Calculated properties

Formula  Space group  System  Theory  Remark  Atomic volume [Å³/atom]  lab value
tetragonal Al4PAs3  I-42m  -  GFN1-xTB (tight binding)  -  22  -
WMo3S8  Pmm2  -2% biaxial strain in the (010) plane  GFN1-xTB (tight binding)  doubtful: it relaxed to a cell whose proportions differ from the given one's by over 8%  17  -
BaSeO4  F-43m  at 7.5 GPa  PBEsol  -  16  BaSeO4 (Pnma) at ambient pressure: volume 15.63 Å³/atom (293 K, diffraction)
orthorhombic Mg10AlAs  Amm2  +2.4% uniaxial strain along [010]  PBEsol  -  21  -
cubic magnesium antimonide (Mg3Sb2)  Pn-3m  -  PBE+D3  -  29  Mg3Sb2 (P-3m1): volume 26.18 Å³/atom (diffraction)
trigonal PtCuAl2  P-3m1  -  PBE  -  17  -
TaNbN2  P-6m2  at 6 GPa  PBEsol  -  10  -
BiSbSe2Te  R3m  +2.4% biaxial strain in the (0001) plane  PBE+D3(BJ)  -  29  -
1T-platinum disulfide  P-3m1  -  rVV10  -  19  volume 18.26 Å³/atom (diffraction)
quartz (silica)  P3221  -2% biaxial strain in the (0001) plane  PBEsol  -  12  unstrained SiO2 (P3121): volume 12.62 Å³/atom (diffraction)
BaTiO3  Amm2  -  PBE  -  14  volume 12.87 Å³/atom (diffraction)
ZrZnP  P-62m  -1.2% uniaxial strain along [0001]  PET-MAD-S 1.6 (machine-learned potential)  -  16  -
monoclinic Ta3PtSi4  Pm  -  PBEsol  -  15  -
dyscrasite (Ag3Sb)  Pmm2  -  PBE  -  20  volume 18.93 Å³/atom (diffraction)
tetragonal NiCu5  P4/mmm  -0.5% uniaxial strain along [100]  PBE  -  12  -
L12 Ni3Fe  -  -  r²SCAN  -  11  volume 11.14 Å³/atom (diffraction)